Calculated properties

Task: estimate the TM result for orthorhombic Pb$_3$SiSe (Imma) (remark: doubtful: it includes the strain energy of another functional's geometry).
Answer: E$_{form}$ 0.18 eV/atom

Q: What does MACE-MPA-0 (machine-learned potential) give for tetragonal MnPd$_2$In (I4/mmm) (remark: doubtful: it relaxed to a cell whose proportions differ from the given one's by over 8%)?
A: The lowest zone-centre optic mode frequency (negative when imaginary) is 107.6 cm^-1.

Task: estimate the r2SCAN meta-GGA result for ZrS (P4/nmm) (-1.5% biaxial strain in the (110) plane).
Answer: cell length a 3.581 Å, c-axis lattice parameter 5.477 Å, density 5.831 g/cm^3, avg. NN distance r$_{NN}$ 2.581 Å, min. S–1NN distance 2.581 Å and first-shell S bond distance (max.) 2.809 Å
In experiments on unstrained ZrS (P4/nmm), a = 3.55, c = 6.31 Å (diffraction).

Q: What does r2SCAN meta-GGA give for cubic manganese monosilicide (P2$_1$3) (in the unit cell of WSi)?
A: The avg. NN distance r$_{NN}$ is 2.467 Å and the mean bond length between the Mn site and its 13 nearest neighbours is 2.782 Å.

Task: estimate the GGA-PBEsol result for hexagonal La$_2$PtP$_2$ (P6$_3$/mmc).
Answer: E$_{form}$ -1.47 eV/atom

Q: What does MACE-MPA-0 (machine-learned potential) give for Ni3Sn-type Mn$_3$Sn?
A: The bulk modulus K is 82 GPa.
As measured, it has a bulk modulus of 64.5 GPa (hexagonal kagome, antiferromagnetic, single crystal, 300 K, resonant ultrasound spectroscopy).

Task: estimate the DD-RSH-CAM result for tetragonal Rb$_2$MgH$_4$ (I4/mmm).
Answer: calculated band gap 5.79 eV

Q: What does MACE-MPA-0 (machine-learned potential) give for monoclinic InAl$_2$BAs$_4$ (Cm)?
A: The Voigt–Reuss–Hill shear modulus is 28.24 GPa, the Young's modulus E in the Hill approximation is 74.23 GPa, the ν$_{VRH}$ is 0.314, the empirically predicted hardness H$_V$ is 4.265 GPa, the polycrystalline longitudinal elastic wave velocity v$_l$ is 4.870 km/s and the isotropic aggregate V$_S$ is 2.535 km/s.

Task: estimate the WC result for cubic HgGeH$_6$ (Fm-3m).
Answer: lowest zone-centre optic mode frequency (negative when imaginary) 178.1 cm^-1

Task: estimate the WC result for monoclinic Sr$_2$GaSiN (P2$_1$/m) (remark: doubtful: it includes the strain energy of another functional's geometry).
Answer: E$_{form}$ -0.62 eV/atom

Task: estimate the GGA-PBEsol result for rhombohedral TaNb$_2$Mo$_4$ (R3m).
Answer: average volume per atom 16.7 Å³ per atom

Task: estimate the WC result for orthorhombic cadmium hexafluorozirconate (Cmme).
Answer: m$_h$* (harmonic average over directions) 2.387 m₀